[r2SCAN+rVV10] hexagonal CsNiF3, spin polarization neglected: cell volume per atom = 16.6 Å³/atom [experimental value: CsNiF3 (P63/mmc): volume 17.60 Å³/atom (diffraction)]
[PET-OMat-S (machine-learned potential)] rhombohedral In3Ga4N3As4 (space group R3m): cell volume per atom = 20.4 Å³/atom
[PET-OMAD-S (machine-learned potential)] monoclinic SrPb2SnTe3S (space group Pm): cell volume per atom = 32.1 Å³/atom
[PET-OMat-S (machine-learned potential)] orthorhombic Zn2Ni12CuAg (space group Cmmm), -1.5% (001) biaxial strain: cell volume per atom = 11.4 Å³/atom
[HSEsol] Zr2Ru3CoSi2Ge (space group Amm2): cell volume per atom = 14.5 Å³/atom
[SevenNet-0 (machine-learned potential)] Mo3CrAl2C2 (space group P3m1): ΔH_f = -0.25 eV per atom
[DFT-PBEsol] rhombohedral GaB4P5 (space group R3m), -1.5% (0001) biaxial strain: cell volume per atom = 12.7 Å³/atom
[DFT (r2SCAN)] tetragonal LuNb2Al4 (space group I4/mmm): cell volume per atom = 18.1 Å³/atom
[MACE-MPA-0 (machine-learned potential)] Li3AsSSe3 (space group Amm2), Cm order with 42% unlike pairs (remark: doubtful: it relaxed to a cell whose proportions differ from the given one's by over 8%): cell volume per atom = 24.1 Å³/atom
[optB86b-vdW] MnBr2 (space group C2/m): maximum site-projected spin moment = 4.364 μ_B [experimental value: MnBr2 (CdI2 type, P-3m1): ordered moment 5 μB (for Mn)]
[mBEEF] tetragonal Na5CuN2 (space group I4/mmm): cell volume per atom = 22.5 Å³/atom
[optB88-vdW] 1T-NbSe2, uniaxial strain ∥ [11-20]: +2.4%: theoretical bandgap energy = 0.00 eV [experimental value: unstrained NbSe2 (P63/mmc): band gap 0 eV (a metal, no gap)]
[revPBE0] zincblende MgTe: theoretical bandgap energy = 4.04 eV [experimental value: band gap 3.5 eV (quoted in the Experimental column of Table 1)]
[HSEsol] Pt4NiHg (space group P4/mmm), on the lattice of Pt4NiZn: theoretical bandgap energy = 0.00 eV
[DFT-PBEsol] La2Hf2O5Se2 (space group I4/mmm): theoretical minimum direct energy gap = 1.712 eV
[DFT-PBEsol] RuCo4Ni (space group Amm2): ΔH_f = 0.08 eV per atom